At the r2SCAN level, rhombohedral HgPbO3 [R32] ((0001) plane strained biaxially by -1%) shows a strain energy per atom of 2.283 meV/atom and a mean biaxial stress (tension positive) of -2.330 GPa.
According to PBEsol, rock-salt SrTe [Fm-3m] (-1.2% biaxial strain in the (111) plane) has a low-frequency dielectric constant of 11.
According to PET-OMat-S (machine-learned potential), monoclinic Pt3NiGe2Si2 [Pm] (ε = +2.4% along [001], all other strain components zero) has a strain energy per atom of 5.240 meV/atom and a uniaxial stress (tension positive) of 4.269 GPa.
According to SevenNet-l3i5 (machine-learned potential), orthorhombic Ti3NbO8 [Immm] (remark: without LO-TO splitting) has a maximum zone-center phonon frequency (no LO-TO splitting) of 650 1/cm.
At the PBE level, monoclinic KCr3O8 [C2/m] (+2% axial strain in the [001] direction) (remark: doubtful) shows a reciprocal of the direction-averaged inverse hole effective mass of 2.614 m₀.
In experiments on CsCl (Pm-3m), the band gap is 8.3 eV. According to LDA, rock-salt cesium chloride [Fm-3m] has a calculated smallest direct gap of 4.894 eV.
Measurements on unstrained AgBr (Fm-3m) find a volume of 24.07 Å³/atom (diffraction). According to PBEsol+D3(BJ), AgBr [F-43m] (+1.5% biaxial strain in the (001) plane) has an atomic volume of 28 A^3/atom.
According to MACE-MPA-0 (machine-learned potential), tetragonal Fe2PtNi [P4mm] has a bulk modulus B of 202 GPa.
At the rev-vdW-DF2 level, trigonal Ge2BiGaS5 [P3m1] (remark: doubtful: it relaxed to a cell whose proportions differ from the given one's by over 8%) shows a ΔEf of -0.4 eV atom⁻¹.
According to PBEsol, rhombohedral ordered LiTa0.5Nb0.5O3 [R3] ((0001) plane strained biaxially by +1.6%) has a strain perpendicular to the (0001) plane of -0.915 %.
According to r2SCAN, orthorhombic ordered Ba0.5Ca0.5ZrO3 [Amm2] (remark: doubtful: it includes the strain energy of another functional's geometry) has a total energy with respect to the P4/mmm structure (form 1) of -22.77 meV/atom.
According to PBE+D3(BJ), MoSTe [R3m] (at 4 GPa) has an a-axis length of 3.284 Å, a unit cell dimension c of 18.30 Å, a crystallographic density Dx of 7.448 g cm⁻³, a mean NN distance of 2.499 Å, a shortest S–neighbor distance in the first coordination shell of 2.398 Å and a maximum first-shell S–neighbour separation r_max of 2.398 Å.
According to HSEsol, a sheet of InSbSeTe2 has a calculated band gap of 1.1 eV.
According to SevenNet-0+D3(BJ) (machine-learned potential), trigonal TiSnS4 [P3m1] (-0.75% axial strain in the [11-20] direction) has a strain energy per atom of 0.363 meV/atom and a uniaxial stress (tension positive) of -0.763 GPa.
According to rev-vdW-DF2, In2PI [P-6m2] (at 2 GPa) has an atomic volume of 34 A^3/atom.
At the HSE06 level, trigonal ordered Ga0.5Al0.5N [P3m1] (-1% axial strain in the [11-20] direction) shows a calculated smallest direct gap of 4.203 eV.
According to PBE, Pb2SSe [P4/mmm] (+2.4% biaxial strain in the (001) plane) has a strain perpendicular to the (001) plane of -0.592 %.
According to MACE-MPA-0 (machine-learned potential), Sn2Pb3SSe4 [Cm] (remark: without LO-TO splitting) has a maximum zone-center phonon frequency (no LO-TO splitting) of 167 1/cm.
At the Stillinger-Weber (force field) level, HgZnSe2 [P3m1] (at 4.5 GPa) shows an atomic volume of 24 A^3/atom.
At the LAK level, In3GaP4 [Pmmm] (at 4.5 GPa) (remark: doubtful) shows a D(E) averaged from about 0.2 eV below to about 0.2 eV above EF of 0.348 states/eV per atom.
At the PBE+D3(BJ) level, demicheleite-(Br) (bismuth sulfide bromide) [Pnma] ((100)-plane biaxial strain: -4.5%, cell clamped out of plane) shows a low-frequency dielectric constant of 29.
At the PBE level, hexagonal Ag3Cu2In [P-6m2] ((0001) plane strained biaxially by +1.5%) shows an a-axis length of 3.010 Å, a unit cell dimension c of 13.26 Å, a crystallographic density Dx of 9.025 g cm⁻³, a mean NN distance of 2.765 Å, a shortest In–neighbor distance in the first coordination shell of 2.782 Å and a maximum first-shell In–neighbour separation r_max of 3.010 Å.
According to PBE0, rhombohedral BiAl3O6 [R3] has a calculated band gap of 4.6 eV.
At the PBEsol level, hexagonal GdYN2 [P-6m2] (at 15 gigapascals) shows a calculated band gap of 0.0 eV.
According to PBE, tetragonal Sr6PbSnO2 [P4/mmm] (+2% axial strain in the [100] direction) has a calculated band gap of 0.0 eV.
According to rev-vdW-DF2, a sheet of GST124 (GeSb2Te4) (remark: doubtful) has a VBM depth below vacuum of 4.8 eV.
According to PBE+D4, Bi2Sb2Se3Te3 [R3m] (-3% biaxial strain in the (0001) plane) (remark: doubtful: the gap is so narrow that the bands may be inverted) has an electron effective mass m* of 0.13 m₀.
At the r2SCAN level, a sheet of indium monotelluride (InTe) shows a VBM depth below vacuum of 5.7 eV.
At the PBEsol level, a sheet of SnHgSeTe shows an a-axis length of 4.381 Å, a mean NN distance of 2.757 Å, a separation of the outermost nuclei along the surface normal of 5.006 Å, a shortest Te–neighbor distance in the first coordination shell of 2.714 Å and a maximum first-shell Te–neighbour separation r_max of 2.714 Å.
At the LDA level, tetragonal ordered Ta0.5Nb0.5Ga3 [P4/mmm] ((001)-plane biaxial strain: +3%, cell clamped out of plane) shows a D(E) averaged from about 0.2 eV below to about 0.2 eV above EF of 0.218 states/eV per atom.
According to PBE, orthorhombic ScNbGe2 [Pmn21] ((100) plane strained biaxially by +0.75%) has a calculated band gap of 0.0 eV.
According to HSE06, trigonal ordered Mg0.25Cd0.25Zn0.5S [P3m1] ((0001) plane strained biaxially by +2%) has a calculated smallest direct gap of 2.637 eV.